Computed values

At the PET-MAD-S 1.6 (machine-learned potential) level, Mg<sub>2</sub>PbSiP<sub>4</sub> (I-4) (pressure: 10 GPa) shows an average volume per atom of 20.9 A^3/atom.
At the LAK level, Mo<sub>2</sub>PtCo (P3m1) (remark: doubtful: it includes the strain energy of another functional's geometry) shows an E<sub>f</sub> of 0.16 eV atom⁻¹.
At the PBE0@PBE level, GeSiS4 (I-4) (+3% uniaxial strain along [001]) shows a calculated E<sub>gap</sub> of 4.06 eV.
At the DFT-PBEsol level, Zn<sub>2</sub>SSe (P3m1) shows an E<sub>f</sub> of -0.72 eV atom⁻¹.
Experimentally, Rb2SbBr6 (I41/amd) has a volume of 34.54 Å³/atom (diffraction). According to DFT-PBEsol, Rb<sub>2</sub>SbBr<sub>6</sub> (Fm-3m) has an average volume per atom of 33.2 A^3/atom.
At the DFT-PBEsol level, InScO<sub>2</sub> (P6<sub>3</sub>/mmc) (remark: doubtful: the k-mesh, or the interpolation on it, may be too coarse) shows a minimum optical phonon frequency ω<sub>min</sub> at the Γ point (imaginary modes negative) of -116.2 cm⁻¹.
At the DFT-PBEsol level, Ti2C (R-3m) shows an electronic DOS in a window of about ±0.2 eV centered on the Fermi energy of 0.606 states/eV per atom and a ⟨v<sub>F</sub>⟩ of 2.959 10⁵ m/s.
According to rev-vdW-DF2, Ag2PbPI (P3m1, trigonal) has an effective mass of electrons of 0.15 m₀.
At the MACE-MPA-0 (machine-learned potential) level, Pb<sub>2</sub>ZrSnO<sub>6</sub> (Fm-3m) shows an average volume per atom of 14.4 A^3/atom.
According to SevenNet-0 (machine-learned potential), InGaAl2O6 (R3) (+1.5% biaxial strain in the (0001) plane) has a strain energy of 5.859 meV per atom and an average in-plane normal stress (+ tensile, − compressive) of 6.042 GPa.
According to DFT-r2SCAN, Hf<sub>2</sub>TiVN<sub>4</sub> (P4mm) has an E<sub>f</sub> of -1.77 eV atom⁻¹.
According to r2SCAN+rVV10, Sn<sub>5</sub>Ge<sub>3</sub>O<sub>8</sub> (Imm2) (+0.75% biaxial strain parallel to (001)) has an orientationally averaged effective hole mass (harmonic average) of 1.565 m₀, a strain energy of 1.179 meV per atom and an average in-plane normal stress (+ tensile, − compressive) of 1.568 GPa.
At the DFT-PBEsol level, TaP (P-62m) shows an E<sub>f</sub> of -0.37 eV atom⁻¹.
At the DFT-PBE level, K<sub>2</sub>PtF<sub>6</sub> (P-3m1) (remark: doubtful) shows an effective mass of electrons of 3.08 m₀.
At the DFT-PBE level, VS<sub>2</sub> (Pa-3) (remark: doubtful: it includes the strain energy of another functional's geometry) shows an E − E(Imma) of -50.37 meV per atom.
At the PET-OMat-S (machine-learned potential) level, Fe<sub>3</sub>Co<sub>4</sub> (R-3m) shows an E<sub>f</sub> of 0.05 eV atom⁻¹.
According to DFT-PBEsol, GaAl<sub>3</sub>O<sub>6</sub> (Cm) has an E<sub>f</sub> of -2.72 eV atom⁻¹.
Measurements on Tc (A3, P63/mmc) find a Debye temperature of 411 K. Measurements on Tc (hcp, P63/mmc) find a Poisson's ratio of 0.316 (polycrystal, 78 K), a longitudinal speed of sound of 6220 m/s (polycrystal, 298 K) and a transverse speed of sound of 3270 m/s (polycrystal, 298 K). At the DFT-r2SCAN level, Tc (Fm-3m) shows a C44 of 179.1 GPa, a ν (Hill average) of 0.308, a longitudinal wave velocity of the polycrystalline aggregate of 6.692 km s⁻¹, a polycrystalline transverse sound velocity of 3.526 km s⁻¹ and a θ<sub>D</sub> from elastic constants of 484.2 K.
Measurements on unstrained GaAs (phase not stated) find a band gap of 1.4 eV (n+ layer, rounded value). According to PBE+D3(BJ), SC16 GaAs (-3% biaxial strain parallel to (111)) has a calculated E<sub>gap</sub> of 0.00 eV.
At the DFT-PBEsol level, GaAlPSb (P3m1) (under +2.25% shear between [1-100] and [0001]) shows a minimum optical phonon frequency ω<sub>min</sub> at the Γ point (imaginary modes negative) of 47.92 cm⁻¹.
At the DFT-PBEsol level, MgZn<sub>2</sub>O<sub>3</sub> (P3m1) shows an orientationally averaged effective hole mass (harmonic average) of 0.728 m₀.
According to SevenNet-l3i5 (machine-learned potential), SrLaAlO<sub>4</sub> (I4mm) has an average volume per atom of 12.9 A^3/atom.
When SiO2 (P42/mnm) is measured, the optical gap is 8.75 eV (single crystal, 290 K, optical absorption threshold). According to PBEsol0, stishovite (SiO<sub>2</sub>) has a calculated E<sub>gap</sub> of 7.93 eV.
At the DFT (LDA) level, In2VCS (P-6m2) shows an electronic DOS in a window of about ±0.2 eV centered on the Fermi energy of 0.637 states/eV per atom and a maximum site-projected spin moment of 0.000 Bohr magnetons.
Experimentally, CoFe2O4 (Fd-3m) has a saturation moment per atom of 0.529 μB (spinel, 0 K). At the optB88-vdW level, spinel CoFe<sub>2</sub>O<sub>4</sub> shows a magnetic moment per atom of 0.68 μ_B/atom.
At the rSCAN level, GePb<sub>7</sub> (P-43m) shows an electronic DOS in a window of about ±0.2 eV centered on the Fermi energy of 0.241 states/eV per atom.
At the r2SCAN+rVV10 level, TiTa7Al2C6 (P3m1) (-1.5% biaxial strain in the (0001) plane, other dimensions held) shows an electronic DOS in a window of about ±0.4 eV centered on the Fermi energy of 0.241 states/eV per atom.
According to DFT-PBEsol, Pd7Se2 (P21/c) (-2.4% biaxial strain in the (010) plane) has a longest Se–neighbour distance in the first coordination sphere of 2.750 Å and a lattice strain perpendicular to the (010) planes of 3.360 %.
At the WC level, rock salt VH shows an electronic DOS in a window of about ±0.2 eV centered on the Fermi energy of 0.792 states/eV per atom and a ⟨v<sub>F</sub>⟩ of 3.034 10⁵ m/s.
At the RPBE level, BaHf2O6Sr (P4/mmm) shows an average volume per atom of 14.8 A^3/atom.
At the DFT (LDA) level, a two-dimensional structure of SnPtS<sub>2</sub>Se<sub>2</sub> (uniaxial ΔL/L<sub>0</sub> = +1% along the in-plane direction orthogonal to a shortest lattice vector) shows a calculated lowest direct bandgap of 1.284 eV.
According to DFT-PBEsol, Sb2PCl (P3m1) (at 6 GPa) has a volumetric strain of -9.841 %.